Computed values

With PET-MAD-S 1.6 (machine-learned potential), we obtain for Al₄BPAs₄ (No. 44) an enthalpy of formation of -0.40 eV per atom.

With rev-vdW-DF2, we obtain for Ga₅H₉ (No. 107) an enthalpy of formation of 0.26 eV per atom.

Calculations on Rb₂AgAuCl₅F (No. 42) with BEEF-vdW (remark: doubtful: it includes the strain energy of another functional's geometry) yield an enthalpy of formation of -1.30 eV per atom.

With GGA-PBEsol, we obtain for NaIBr (Cm) an enthalpy of formation of -1.09 eV per atom.

With HSE, we obtain for V3NP (I4/mcm) (remark: doubtful: it includes the strain energy of another functional's geometry) an enthalpy of formation of -0.93 eV per atom.

Calculations on Ta₃TiMn₈In₄ (No. 221) with GGA-PBEsol yield an enthalpy of formation of 0.03 eV per atom.

With HSE, we obtain for Rb₂CaPbBr₆ (No. 225) an enthalpy of formation of -1.76 eV per atom.

Calculations on Hf₃Cu₂AgS₈ (No. 166) with PET-OMat-S (machine-learned potential) yield an enthalpy of formation of -1.04 eV per atom.

Calculations on Ru7Ni (Fm-3m) with SCAN+rVV10 yield an enthalpy of formation of 0.18 eV per atom.

Calculations on Ag2ZnSiS2Te2 (C2) with GGA-PBEsol yield an enthalpy of formation of -0.25 eV per atom.

With MACE-MPA-0 (machine-learned potential), we obtain for Hg₃WN₄ (No. 121) an enthalpy of formation of 0.51 eV per atom.

With PET-OMat-S (machine-learned potential), we obtain for InGeP (No. 8) an enthalpy of formation of 0.12 eV per atom.

Calculations on cubic perovskite barium ruthenium trioxide with MS-B86bl yield an enthalpy of formation of -1.66 eV per atom.

With MS0, we obtain for BaVAsO₆ (No. 162) an enthalpy of formation of -2.35 eV per atom.

Calculations on GeIn₄STe₆ (No. 164) with optB88-vdW (remark: doubtful: it includes the strain energy of another functional's geometry) yield an enthalpy of formation of -0.26 eV per atom.

With SevenNet-0 (machine-learned potential), we obtain for GdNi₅ (No. 191) an enthalpy of formation of -0.33 eV per atom. Experiment gives it a formation enthalpy of -165 kJ/mol (powder, direct synthesis calorimetry).

Calculations on Au₃InSnBi (No. 146) with r2SCAN+rVV10 (remark: doubtful: it includes the strain energy of another functional's geometry) yield an enthalpy of formation of -0.05 eV per atom.

With GGA-PBEsol, we obtain for Ga₅Al₃N₅As₃ (No. 6) an enthalpy of formation of -0.06 eV per atom.

With r2SCAN+D3(BJ)-ATM, we obtain for Mg₂La₂Sb₂As (No. 139) an enthalpy of formation of -0.98 eV per atom.

With r²SCAN, we obtain for Nb₄Mo₃Ru (No. 47) an enthalpy of formation of -0.22 eV per atom.

With r2SCAN+D3(BJ), we obtain for WTaSSe3 (C2/m) an enthalpy of formation of -0.84 eV per atom.

Calculations on wurtzite carborundum (starting from the wurtzite structure) with MACE-MPA-0 (machine-learned potential) yield an enthalpy of formation of -0.27 eV per atom. Experiment gives SiC (phase not stated) a formation enthalpy of -62.76 kJ/mol (298 K).

Calculations on Ir₂MnZn₅ (No. 139) with GGA-PBEsol yield an enthalpy of formation of -0.14 eV per atom.

With optB88-vdW, we obtain for Ca₂Rh₃Pt (No. 166) an enthalpy of formation of -0.68 eV per atom.